Pd2Ga3 [P-3m1] by r2SCAN → volume 16 Å³/atom
AuSc [Pm-3m, No. 221] by r2SCAN → volume 19 Å³/atom; vs experiment: volume = 19.14 Å³/atom (diffraction)
Sb$_3$O$_4$Cl [P2/c, No. 13] by r2SCAN → volume 18 Å³/atom
Ca$_2$BaKSb$_2$F [Cmcm, No. 63] by r2SCAN → volume 31 Å³/atom
CuNiSi [P6$_3$/mmc, No. 194] by r2SCAN → volume 11 Å³/atom
Ag$_2$ScLa [Fm-3m, No. 225] by PBE → volume 25 Å³/atom
RuLu$_2$ [I4/mcm, No. 140] by PBE → volume 23 Å³/atom
BaY3Pb2 [P4/nmm] by PBE → volume 34 Å³/atom
TiBeNd$_2$O$_6$ [C2/m, No. 12] by r2SCAN → volume 11 Å³/atom
CaAs$_2$O$_6$ [P-31m, No. 162] by r2SCAN+rVV10 → volume 11 Å³/atom
SnZnAs$_2$P$_{12}$ [Pnma, No. 62] by PBEsol → volume 20 Å³/atom
Ta$_2$B [I4/mcm, No. 140] by r2SCAN → volume 14 Å³/atom; vs experiment: volume = 13.56 Å³/atom (diffraction)
MnClF [P3m1, No. 156] by r2SCAN+rVV10 → volume 17 Å³/atom
LiBrO3 [P213] by r2SCAN → volume 13 Å³/atom
half-Heusler YPdSb [F-43m] by r2SCAN+rVV10 → volume 23 Å³/atom
Ca$_2$SbI [R-3m, No. 166] by r2SCAN+rVV10 → volume 34 Å³/atom
Pt$_2$Si [I4/mmm, No. 139] by r2SCAN → volume 15 Å³/atom; vs experiment: volume = 15.49 Å³/atom (diffraction)
Mo$_2$W$_7$Ge [P4/nmm, No. 129] by r2SCAN → volume 16 Å³/atom
RhMoP [Pnma, No. 62] by r2SCAN → volume 14 Å³/atom
Si$_4$BAsO$_{12}$ [P1, No. 1] by r2SCAN → volume 12 Å³/atom
Cu2WSe4 [I-42m] by HSE06+D3 → volume 22 Å³/atom
Rh$_2$Ba [Fd-3m, No. 227] by r2SCAN → volume 20 Å³/atom
Hg$_3$PbNa$_2$Cl$_{12}$ [C2/m, No. 12] by HSE06+D3 → volume 27 Å³/atom
CeTaC2 [Pmmn] by r2SCAN → volume 15 Å³/atom